Calculations on InN with vdW-DF-cx yield a modulus of elasticity in shear (isotropic) of 51.8 GPa, an orientation-averaged Young's modulus of 138 GPa, a Poisson's ratio of a randomly oriented polycrystal of 0.327, a c11 of 209 GPa, a c12 of 105 GPa and a c13 of 87.4 GPa. Measurements on it find a C12 of 104 GPa (wurtzite, 300 K). Measurements on InN (P63mc) find a C11 of 225 GPa (film, grazing-incidence inelastic x-ray scattering) and a C13 of 108 GPa (film, grazing-incidence inelastic x-ray scattering).
Calculations on Pb2VO8Se2Cl (No. 4) with DFT-PBEsol yield a heat of formation of -1.39 eV atom⁻¹.
With r2SCAN+D4, we obtain for hexagonal CrH a bulk modulus of 89 GPa. Experimentally, CrH (P63/mmc) has a bulk modulus of 248 GPa (298 K, DAC XRD compression).
With r2SCAN, at 300 K with vibrations, we obtain for B2 AlCo an atomic volume of 11.5 Å3/atom.
Calculations on NiO (Fm-3m) with DFT-r2SCAN (remark: with HSE06's ε∞) yield a highest zone-centre mode frequency (LO/TO splitting included) of 598 cm^-1 and a LO(Γ) frequency of 598 cm^-1. As measured, NiO (Fm-3m) has a zone-centre LO phonon of 560 cm⁻¹ (298 K, black NiO, infrared).
With MS2, we obtain for TaPbSe2 (No. 187) a longitudinal wave velocity v_l of 3.20 km s⁻¹, a v_T of 1.55 km s⁻¹ and a Debye temperature θ_D of 158 K. In experiments on it, the Debye temperature is 161 K (from the low-temperature heat capacity, on a single crystal).
Calculations on orthorhombic SiP (No. 36) with DFT-PBE yield an atomic volume of 23.7 Å3/atom. Experiment gives it a volume of 20.64 Å³/atom (293 K, diffraction).
Calculations on monoclinic Ga2S3 (Cc) with r2SCAN0 (remark: the highest of several in any direction) yield a LO(Γ) frequency of 450 cm^-1. Experimentally, Ga2S3 (γ, F-43m) has a zone-centre LO phonon of 10.8 THz (298 K, infrared reflectivity).
With PBE0, we obtain for alpha-CeC2 a μ_spin(Ce) of 0.94 μB. Experiment gives CeC2 (I4/mmm) an ordered moment of 1.74 μB (for Ce, 5 K, neutron powder diffraction).
With revPBE, we obtain for orthorhombic ZnSb (Pbca) a c33 of 78.2 GPa, a c44 of 18.6 GPa and a c66 of 28.2 GPa.
Calculations on C14 ZrAl2 (P63/mmc) with PBE0 yield an atomic volume of 17.5 Å3/atom.
Calculations on yttrium iron garnet (Fe5Y3O12) with r2SCAN+rVV10 yield a c33 of 273 GPa, a c44 of 74.5 GPa and a c66 of 74.5 GPa. When it is measured, the C44 is 76.6 GPa (298 K, ultrasonic velocities).